First-principles data

Compound, Space group, System, measured, Theory, Remark, Result
rock-salt GaTe(001) surface, "Fm3̄m, no. 225", 14.5 Å film, -, DFT-HSE06, doubtful, electron work function 4.7 eV
L12 TiAl₃, "Pm3̄m, no. 221", -, -, r²SCAN-L, -, atomic volume 15 Å³ per atom
CaMgPt2Al2, P-3m1, "In substituting for Al, 1 in 12", -, PET-OMAD-S (machine-learned potential), -, substitution energy E_sub 0.5 eV
Na₃BiO₄, "P2/c, no. 13", -, "band gap 2.61 eV (monoclinic, powder)", HSE06@PBE, -, calculated electronic band gap 2.6 eV
WRhNi₆, "I4/mmm, no. 139", -, -, SevenNet-l3i5 (machine-learned potential), -, formation energy per atom 0.0 eV atom⁻¹
Fe₂Pd₈Au, -, "film, in (001) orientation,, about 12 Å thick (on the ordered crystal's own axes), with Pt for the outermost Pd", -, WC, -, electron work function 4.8 eV
HfZrTiTe₆, "P3m1, no. 156", "Ta atom occupying a Hf lattice site, 1 in 4", -, rVV10, -, substitution energy E_sub 1.6 eV
Zr₃GeO₈, "I4̄2m, no. 121", "Mn atom occupying a Zr lattice site (8-fold site), 1 in 6", -, DFT-r2SCAN, -, net spin magnetisation per cell 3 μB; maximum local spin moment 3.075 μB
Ni₄Cu₃, "I4/mmm, no. 139", "neutral Cu vacancy (next to 8 Cu and 4 Ni), 35-atom cell", -, DFT-r2SCAN, -, electronic DOS in a window of about ±0.4 eV centered on the Fermi energy 0.887 states/eV per atom; near-E_F spin polarization -63.24 %; net spin magnetisation per cell 12.62 μB; maximum local spin moment 0.706 μB
NbVO₅, "Pmn2₁, no. 31", "Mo atom occupying a Nb lattice site, 12.5% Mo", -, DFT-PBEsol, doubtful, calculated maximum bandgap in the neighbourhood of the Fermi energy 1.416 eV
KLi₂Sb(010) surface, "Pmmn, no. 59", 14.0 Å film, -, HISS+SOC, -, calculated electronic band gap 1.7 eV
Li₂CN₂, "I4/mmm, no. 139", -, volume 11.78 Å³/atom (diffraction), DFT-PBEsol, -, atomic volume 12 Å³ per atom
La₆In₂C, "Fm3̄m, no. 225", "neutral In-on-La antisite, 36-atom cell, from the pure elements", -, BEEF-vdW, doubtful: it includes the strain energy of another functional's geometry, E_form 0.2 eV
W₂As₃, "C2/m, no. 12", "Ir atom occupying a W lattice site (8-fold site), 1 in 12", -, optB88-vdW, doubtful: it includes the strain energy of another functional's geometry, substitution energy E_sub 0.2 eV
In₈Al, -, "film, in (100) orientation,, about 10 Å thick, with Ga for the outermost In", -, DFT-HSE06, -, electron work function 4.0 eV
Mo₂VO₆, "P4₂/mnm, no. 136", "neutral Mo vacancy, 36-atom cell, from the pure elements", -, DFT-PBEsol, doubtful: the cell isn't fully relaxed, E_form 2.7 eV
Nb₄GaC₃, "P6₃/mmc, no. 194", "Hf atom occupying a Nb lattice site (3-fold site), 12.5% Hf", -, WC, -, electronic DOS in a window of about ±0.4 eV centered on the Fermi energy 0.270 states/eV per atom
wolframite-type InVO₄, "P2/c, no. 13", -, -, DFT (LDA), -, calculated maximum bandgap in the neighbourhood of the Fermi energy 1.590 eV; calculated highest occupied to lowest unoccupied eigenvalue gap 1.590 eV
ordered In₀.₈₇₅Al₀.₁₂₅As, "I4̄m2, no. 119", "neutral As-on-In antisite (site 3 of 3), 32-atom cell, from the pure elements", -, GAM, -, E_form 1.3 eV
ReSi11N16, P1, -, -, DFT-PBEsol, -, calculated highest occupied to lowest unoccupied eigenvalue gap 0.156 eV
Nb₃Te₄, "P6₃/m, no. 176", "vanadium atom occupying a Nb lattice site, 1 in 12", -, DFT-PBEsol, -, substitution energy E_sub 0.5 eV
CaBi, P63/mmc, "(10-10) surface, 16.8 Å film", -, SG4, doubtful, electron work function 2.8 eV
Ta₂BSe₂, "R3̄m, no. 166", "2D sheet, 2 layers", -, DFT (LDA), -, electronic DOS in a window of about ±0.2 eV centered on the Fermi energy 0.358 states/eV per atom
enargite-type Cu₃PSe₄, -, "Re atom occupying a Cu lattice site (site 1 of 2), 1 in 12", -, DFT-PBEsol, -, calculated highest occupied to lowest unoccupied eigenvalue gap 0.000 eV
Cu₂InAlS₄, "Fmm2, no. 42", -, -, DFT-PBEsol, -, strong optical absorption onset E_onset at 10 μm⁻¹ 2.034 eV; spectral reflectance at 589 nm 25.95 %; n at 589 nm 2.988; extinction coefficient κ (λ = 589 nm) 0.486; n at 193 nm 2.348; extinction coefficient κ (λ = 193 nm) 1.846
BaNbRhAs₂, "I4̄m2, no. 119", -, -, OFR2, -, electronic DOS in a window of about ±0.2 eV centered on the Fermi energy 0.812 states/eV per atom
Hf6CuAs2, P-62m, "(10-10) surface, 19.0 Å film", -, DFT-HSE06, -, electronic DOS in a window of about ±0.2 eV centered on the Fermi energy 0.592 states/eV per atom
ScVCr₂O₆, "R3, no. 146", -, -, DFT-HSE06, -, cell parameter a 5.077 Å; unit cell dimension c 13.71 Å
GaAl5As5Sb, P3m1, "Te substituting for Sb, 1 in 4", -, DFT-PBEsol, doubtful, substitution energy E_sub -0.1 eV
AuAg2In, I4/mmm, "(100) surface, 4.1 Å film", -, DFT-PBEsol, -, surface energy γ 1.0 J m⁻²
Ti₄CoNi₃, "Amm2, no. 38", -, -, EAM (force field), -, maximum zone-centre phonon frequency ω_max of the modelled cell 328.1 cm^-1
CaTi₂Ga₄(100) surface, "I4/mmm, no. 139", 10.2 Å film, -, DFT-HSE06, -, electronic DOS in a window of about ±0.2 eV centered on the Fermi energy 0.498 states/eV per atom